First-principles data

- Mg4ZnSiAl4 in Pmma, 2 + 2 superlattice: r2SCAN atomic volume 18.0 Å3/atom
- tetragonal Ir2Co2SiGe in P4mm, superlattice period 1 + 1: r2SCAN DOS spin polarization near EF -55.93 %, highest spin moment of any atom 1.414 μB
- tetragonal Nb2CoIrSi2 in P-4m2, superlattice period 1 + 1: MS2 (remark: doubtful: it includes the strain energy of another functional's geometry) E_form -0.57 eV atom⁻¹
- cubic Co8N in Fm-3m: SOGGA net magnetic moment μ 1.23 Bohr magnetons per atom
- FrKAgAuTe2 in P-3m1, 2 + 2 superlattice: r2SCAN ρ 6.504 g cm⁻³, mean NN distance 3.114 angstrom, cell parameter a 4.776 angstrom, unit cell dimension c 21.25 angstrom, average distance between Ag and its 3 nearest neighbours 2.757 angstrom, average distance between Au and its 3 nearest neighbours 2.757 angstrom
- tetragonal CsRbCd2Sb2 in P4mm: HSE06 G_VRH 10.52 GPa, Hill Young's modulus EH 26.45 GPa, elastic constant C11 44.61 GPa, elastic constant C12 9.60 GPa, elastic constant C13 10.43 GPa, elastic constant C33 21.80 GPa
- tetragonal LaPtCuZn2 in P4/nmm: r2SCAN atomic volume 18.8 Å3/atom
- cubic Fe3Al in Pm-3n: LDA E_form -0.16 eV atom⁻¹; vs experiment: Fe3Al (Fm-3m): formation enthalpy = -78 kJ/mol (assessed experimental data)
- tetragonal NbMo2Al in P4/mmm: HSE06 E_form -0.07 eV atom⁻¹
- Hf3Zr3PtPd in R-3, 2 + 2 superlattice: HSE06 E_form -0.45 eV atom⁻¹
- rhombohedral ZnCdSe2 in R3m, superlattice period 2 + 2: PET-MAD-S 1.6 (machine-learned potential) atomic volume 25.7 Å3/atom
- In2N in P63mc: r2SCAN theoretical energy gap 0.00 eV
- RuSiTe4 in P21/c, 1 + 1 superlattice: PET-OMat-S (machine-learned potential) G_VRH 29.69 GPa, Hill Young's modulus EH 76.17 GPa, ω_max(Γ) of the simulation cell 237.3 cm-1, Voigt-Reuss-Hill Poisson ratio ν_VRH 0.283, longitudinal sound speed in the polycrystalline material 3.714 km s⁻¹, transverse acoustic velocity vT in polycrystalline form 2.045 km s⁻¹
- VWC2 in Imm2: rev-vdW-DF2 DOS near EF (about ±0.4 eV) 0.671 states/eV per atom
- tetragonal MnNiSe2 in P-4m2: optPBE-vdW E_form -0.31 eV atom⁻¹
- monoclinic La2Se3 in P2_1/m: LDA theoretical energy gap 0.65 eV; vs experiment: La2Se3 (I-43d): band gap = 2.3 eV